Calculated properties

- AlInAsSb [P3m1], (11-20)-oriented surface, 13.0 Å film: DFT-PBE ionization energy 4.89 eV
- chalcopyrite CdSiAs2, (1 1 0)-oriented surface, 8.5 Å film: DFT-r2SCAN ionization energy 5.33 eV
- GaBSb2 [P3m1], (11-20)-oriented surface, 4.0 Å film: PBE+D3 ionization energy 4.82 eV
- TiSiO4 [Cmmm], (1 0 0)-oriented surface, 12.5 Å film: DFT-PBE ionization energy 7.54 eV
- TiO2, (101) film, about 10 Å thick: DFT (LDA) ionization energy 6.92 eV
- PbSe, two-dimensional crystal: DFT-PBE ionization energy 4.32 eV
- rock-salt LiCl [Fm-3m], (0 0 1)-oriented surface, 10.3 Å film: DFT-PBE ionization energy 7.11 eV
- SnGe2Te3 [Cm], (0 1 0)-oriented surface, 4.3 Å film: DFT-HSE06 ionization energy 4.96 eV
- CuPt-ordered AlInP2, (11-20)-oriented surface, 4.0 Å film: DFT-r2SCAN ionization energy 5.99 eV
- HgSO4 [Pmn21], (1 0 0)-oriented surface, 9.8 Å film: HSEsol ionization energy 8.73 eV
- InGaSSe [R3m], sheet, 4 layers: PBE+D3(BJ) (remark: doubtful) ionization energy 4.49 eV
- AlBNP [P3m1], (11-20)-oriented surface, 7.9 Å film: HSE06@PBE ionization energy 5.66 eV
- ZrHfO4 [P21], (1 0 0)-oriented surface, 5.0 Å film: DFT-PBEsol ionization energy 7.24 eV
- AcN [P63mc], (10-10)-oriented surface, 14.7 Å film: DFT-r2SCAN ionization energy 1.80 eV
- MgWO4 [I41/amd], (110) surface, 4.8 Å film: PBE0@PBE ionization energy 8.97 eV
- monoclinic ZrO2 [P21/c], (001) surface, 10.4 Å film: DFT (LDA) ionization energy 7.42 eV
- ZnSiN2 [R-3m], (11-20) surface, 5.6 Å film: DFT-PBE ionization energy 5.27 eV
- HgCdSTe [P3m1], (11-20)-oriented surface, 6.5 Å film: DFT-PBE ionization energy 5.45 eV
- wurtzite ZnS [P63mc], (10-10) surface, 9.8 Å film: DFT-PBE ionization energy 5.99 eV; vs lab value: ZnS (phase not stated): ionisation energy 7.5 eV
- SiV2MoO10 [P-4], two-dimensional crystal, 1 layer: PBE+D3(BJ) ionization energy 8.30 eV
- H-LaBO3, (0 1 0)-oriented surface, 5.1 Å film: DFT-HSE06 ionization energy 7.63 eV
- CdTe, (1 1 0)-oriented surface, 13.8 Å film: revPBE+D3 ionization energy 5.15 eV; vs lab value: ionisation energy 5.78 eV ((110) face)
- KCsF2 [P4/mmm], (1 1 0)-oriented surface, 11.7 Å film: PBE+D3 ionization energy 4.93 eV
- HgYCsSe3 [Cmcm], (1 1 0)-oriented surface, 12.2 Å film: rev-vdW-DF2 ionization energy 5.21 eV
- GeSb2Se4 [R3m], sheet, 1 layer: DFT (LDA) (remark: doubtful) ionization energy 5.00 eV
- ThPdSn [F-43m], (110) surface, 14.2 Å film: DFT-HSE06 ionization energy 3.61 eV
- Ge-III, (0 0 1)-oriented surface, 5.3 Å film, hydrogen-capped: DFT-PBEsol ionization energy 5.21 eV
- In3PSb2 [Imm2], (0 1 0)-oriented surface, 13.4 Å film: PBE+D3(BJ) ionization energy 4.56 eV
- wurtzite HgSe [P63mc], (11-20) surface, 8.9 Å film: DFT-PBE ionization energy 5.49 eV; vs lab value: HgSe (F-43m): ionisation energy 5.8 eV (photoelectric threshold)
- ZnSiO3 [C2/m], (0 0 1)-oriented surface, 11.0 Å film: DFT (LDA) ionization energy 8.00 eV
- GaAlN2 [Pca21], (1 0 0)-oriented surface, 8.2 Å film: HSE06@PBE ionization energy 6.50 eV
- skippenite (Bi2Se2Te), two-dimensional crystal, 1 layer: r²SCAN+D3(BJ) ionization energy 6.16 eV